{"compound": "tetragonal Ag2 Al1 La1 Pb1", "space_group": "I4mm, No. 107", "system": "(1+1) SL", "method": "DFT (PBEsol)", "V/N [Å³ per atom]": 22.9}
{"compound": "CsCl-type MnRh", "method": "r2SCAN meta-GGA", "V/N [Å³ per atom]": 13.8, "experimental value": "volume = 14.10 Å³/atom (diffraction)"}
{"compound": "orthorhombic indium monosulfide (InS)", "space_group": "Pnnm, No. 58", "method": "r2SCAN meta-GGA", "V/N [Å³ per atom]": 24.8, "experimental value": "volume = 23.29 Å³/atom (diffraction)"}
{"compound": "rhombohedral As2 Fe3 Ti2", "space_group": "R3m, No. 160", "method": "DFT (PBEsol)", "V/N [Å³ per atom]": 12.7}
{"compound": "orthorhombic Bi1 Ni4 Sb2 Sn1", "space_group": "Pmm2, No. 25", "system": "(1+1) SL", "method": "r2SCAN meta-GGA", "V/N [Å³ per atom]": 17.1}
{"compound": "cubic Al1 Co3", "space_group": "Fm-3m, No. 225", "method": "MACE-MPA-0 (machine-learned potential)", "V/N [Å³ per atom]": 11.5}
{"compound": "HfTiV4Mo2N4", "space_group": "Pmn21", "system": "2 + 2 superlattice", "method": "DFT (PBEsol)", "V/N [Å³ per atom]": 11.4}
{"compound": "tetragonal Au2 Ge1 Te4 Zn1", "space_group": "I-4, No. 82", "method": "r2SCAN meta-GGA", "V/N [Å³ per atom]": 29.9}
{"compound": "orthorhombic Cd1 Hg1 Se2 Sn2", "space_group": "Pccm, No. 49", "system": "(1+1) SL", "method": "DFT (PBEsol)", "V/N [Å³ per atom]": 25.4}
{"compound": "chalcopyrite copper gallium sulfide", "method": "PBEsol+D3(BJ)", "V/N [Å³ per atom]": 18.1, "experimental value": "volume = 18.72 Å³/atom (diffraction)"}
{"compound": "monoclinic Nb5 Ru2 Ta5", "space_group": "P2/c, No. 13", "system": "(2+2) SL", "method": "PET-OMAD-S (machine-learned potential)", "V/N [Å³ per atom]": 16.8}
{"compound": "Mg2SnSiN4", "space_group": "Cm", "system": "1 + 1 superlattice", "method": "PET-OMAD-S+D3(BJ) (machine-learned potential)", "V/N [Å³ per atom]": 12.1}
{"compound": "B4SbAsP2", "space_group": "Pm", "system": "2 + 2 superlattice", "method": "r2SCAN meta-GGA", "V/N [Å³ per atom]": 13.6}
{"compound": "orthorhombic Co1 Hf2 Pd1", "space_group": "Amm2, No. 38", "method": "PET-OMat-S (machine-learned potential)", "V/N [Å³ per atom]": 17.3}
{"compound": "monoclinic C3 Cd2", "space_group": "C2/m, No. 12", "method": "DFT (PBEsol)", "V/N [Å³ per atom]": 14.8}
{"compound": "Hf2HgN", "space_group": "P63/mmc", "method": "DFT (PBEsol)", "V/N [Å³ per atom]": 16.2}